{"compound": "Sc9Ga3O2", "space_group": "P-3m1", "system": "neutral Sc vacancy (13-fold site), 28-atom cell", "method": "DFT-PBEsol", "N(E) within ~0.4 eV of E_F [states/eV per atom]": 0.785}
{"compound": "KGeF2Cl", "space_group": "P21/m", "method": "optB88-vdW", "volume [Å3/atom]": 21}
{"compound": "(001)-oriented MoGe2O6 surface", "space_group": "C2/c", "system": "7.9 Å thick layer", "method": "DFT-HSE06", "remark": "doubtful: the run may have ended in a false, metastable or unconverged electronic or spin state", "N(E) within ~0.2 eV of E_F [states/eV per atom]": 0.158}
{"compound": "ZnNi4U", "space_group": "F-43m", "system": "Mg on the Zn site (Mg(Zn)), 1/4 substitution", "method": "PET-OMat-S (machine-learned potential)", "substitution energy E_sub [eV]": 0.2}
{"compound": "rocksalt strontium sulfide", "system": "neutral H at an interstitial site (H(i)), 32-atom supercell", "method": "PBEsol+D3", "cell spin magnetic moment [Bohr magnetons]": 1, "maximum spin magnetic moment on a single atom [Bohr magnetons]": 0.318}
{"compound": "Sc3Si2", "space_group": "P4/mbm", "system": "As on the Si site (As(Si)), 1/12 substitution", "method": "HISS", "N(E) within ~0.4 eV of E_F [states/eV per atom]": 0.523}
{"compound": "(100)-oriented BiSr4Te2Br surface", "space_group": "I4/mmm", "system": "9.9 Å thick layer", "method": "AM05", "remark": "doubtful: it includes the strain energy of another functional's geometry", "surface energy per unit area [J/m2]": 0.3}
{"compound": "Sn2NbTaS4Se4", "space_group": "P-1", "method": "TM", "remark": "doubtful: it includes the strain energy of another functional's geometry", "alloy formation enthalpy from the C2/m parent compounds NbSnS2Se2 and TaSnS2Se2 [meV per atom]": -1.347}
{"compound": "(010)-oriented Sn2Te5 surface", "space_group": "C2/m", "system": "8.6 Å thick layer", "method": "DFT-HSE06", "calculated bandgap energy [eV]": 1.1}
{"compound": "Sc4RhCo2Zn", "space_group": "R-3m", "system": "Ni substituting for Rh, 1 in 4", "method": "DFT-PBEsol", "N(E) within ~0.4 eV of E_F [states/eV per atom]": 0.607, "spin polarization around the Fermi energy [%]": 0.87, "cell spin magnetic moment [Bohr magnetons]": 0.501, "maximum spin magnetic moment on a single atom [Bohr magnetons]": 0.130}
{"compound": "RuRh2Pd", "space_group": "R-3m", "method": "r2SCAN-L", "N(E) within ~0.2 eV of E_F [states/eV per atom]": 1.048, "mean carrier speed at the Fermi energy [10⁵ m/s]": 4.907}
{"compound": "CsRbPdS2", "space_group": "Imm2", "system": "(100) surface, 11.0 Å film", "method": "DFT-HSE06", "average nearest-neighbor distance [angstrom]": 2.693, "film thickness (nucleus to nucleus) [angstrom]": 10.13, "minimum interatomic distance [angstrom]": 2.079}
{"compound": "Al5CoSc", "space_group": "P4/mmm", "system": "neutral Al antisite on the Sc site (Al(Sc)), pure-element reservoirs, 28-atom supercell", "method": "rMS-RPBEl", "formation enthalpy [eV]": 2.7}
{"compound": "RhAsTe", "space_group": "P21/c", "method": "DFT-r2SCAN", "minimum interatomic distance [angstrom]": 2.462}
{"compound": "Bi2ZnO4", "space_group": "C2/m", "method": "HSE12s+SOC", "CBM effective mass [mₑ]": 0.56}
{"compound": "Sn4Ge4SeTe7", "space_group": "P1", "system": "neutral Sn vacancy (V(Sn)) (site 1 of 4), 32-atom supercell", "method": "DFT-r2SCAN", "average outward displacement of the defect's nearest neighbors [angstrom]": -0.039, "largest displacement of a host atom [angstrom]": 0.419}
{"compound": "Cs2AsPS6", "space_group": "Imm2", "method": "MS1", "volume [Å3/atom]": 35}
{"compound": "Sn8Pb2Se5Te5", "space_group": "P1", "system": "neutral Se antisite on the Te site (Se(Te)) (site 1 of 5), 40-atom supercell", "method": "vdW-DF-cx", "remark": "doubtful: the k-points may have missed a band edge, or a crossing of bands", "calculated largest eigenvalue gap in the neighborhood of the Fermi level [eV]": 0.202, "calculated energy gap between occupied and unoccupied states [eV]": 0.202}
{"compound": "spinel GeCu2O4", "space_group": "I41/amd", "system": "Al on the Cu site (Al(Cu)), 1/8 substitution", "method": "DFT-HSE06", "remark": "doubtful", "cell spin magnetic moment [Bohr magnetons]": 0.500, "maximum spin magnetic moment on a single atom [Bohr magnetons]": 0.772}
{"compound": "(100)-oriented TaZrSi surface", "space_group": "P4/nmm", "system": "9.5 Å thick layer", "method": "HISS", "remark": "doubtful: it includes the strain energy of another functional's geometry", "surface energy per unit area [J/m2]": 2.8}
{"compound": "NiZrSi", "space_group": "P63mc", "method": "DFT-HSE06", "remark": "doubtful: it includes the strain energy of another functional's geometry", "formation energy [eV per atom]": -0.9}
{"compound": "Bi2NdO4I", "space_group": "P4/mmm", "expt.": "volume 18.84 Å³/atom (diffraction)", "method": "SevenNet-0 (machine-learned potential)", "volume [Å3/atom]": 20}
{"compound": "Sr6IrRh", "space_group": "Amm2", "system": "neutral Sr vacancy (site 1 of 4), 24-atom cell", "method": "DFT-r2SCAN", "N(E) within ~0.4 eV of E_F [states/eV per atom]": 0.592}
{"compound": "In2AlGa2P3S3", "space_group": "Pmm2", "method": "DFT-PBEsol", "CBM effective mass [mₑ]": 0.17}